First-principles data

* Mg3PAs in Pmm2, #25, +3% (010) biaxial strain: WC cell volume per atom 23.8 Å^3/atom
* ZrCd2 in I4/mmm, #139, +3% (001) biaxial strain, out-of-plane dimension fixed: DFT (PBEsol) (remark: doubtful) strain energy per atom 19.29 meV atom⁻¹
* TaNbCN in P4/mmm: DFT (PBE) Debye temperature from elastic constants 598.4 K
* MgHgSe2 in R3m, #160: DFT (r2SCAN) lowest optical phonon frequency at Γ (imaginary shown as negative) 33.18 1/cm
* LiV4Fe3O12 in R-3, #148: PBE+U formation energy from the elements -2.12 eV per atom
* cubic perovskite CaTiO3: PET-MAD-S 1.6 (machine-learned potential) cell volume per atom 11.4 Å^3/atom [observed: CaTiO3 (Pnma): volume 11.18 Å³/atom (298 K, diffraction)]
* HfTi3Se8 in P-43m, #215: GFN1-xTB (tight binding) cell volume per atom 20.4 Å^3/atom
* cubic SrSnO3: DFT (PBEsol) bulk modulus 151 GPa